DFT results

monoclinic Pt3Ru6Nb2Ta in C2/m by HSE03 → volume 14.6 Å³/atom
rhombohedral SnCd4SSe4 in R3m by DFT-r2SCAN → volume 23.2 Å³/atom
D022 Ni3Nb by vdW-DF-cx → volume 12.1 Å³/atom; vs lab value: volume = 12.14 Å³/atom (diffraction)
cubic ZnBa2Ge in Fm-3m by SevenNet-0 (machine-learned potential) → volume 33.8 Å³/atom
cubic Ir3Nb in Pm-3m by PET-OMAD-S (machine-learned potential) → volume 14.6 Å³/atom; vs lab value: volume = 14.75 Å³/atom (diffraction)
tetragonal Au6PdIn in I4/mmm by TM → volume 17.1 Å³/atom
tetragonal B3As2Sb in I-4m2 by SCAN → volume 15.1 Å³/atom
hexagonal Ca3BSbO3 in P6_3/mmc by PET-OMat-S (machine-learned potential) → volume 18.7 Å³/atom
monoclinic AlGaSSe2 in Cc, (001) biaxial strain, ε = -3% by DFT (LDA) → volume 21.6 Å³/atom
ScGaCo2 in I4/mmm by HISS → volume 12.7 Å³/atom
Sb3GaP4 in P3m1 by DFT-r2SCAN → volume 31.1 Å³/atom
rhombohedral B4PAsSb2 in R3m, uniaxial strain ε = -1% along [11-20] by PET-OMAD-S+D3(BJ) (machine-learned potential) → volume 14.7 Å³/atom
cubic Mg3CaTe4 in Pm-3m by DFT-r2SCAN → volume 28.1 Å³/atom
tetragonal NiPt4 in I4/m by DFT-HSE06 → volume 14.6 Å³/atom
chalcopyrite AgInS2 in I-42d by GAM → volume 26.4 Å³/atom; vs lab value: volume = 24.16 Å³/atom (diffraction)
orthorhombic Pt2YLa in Amm2 by DFT-PBEsol → volume 22.9 Å³/atom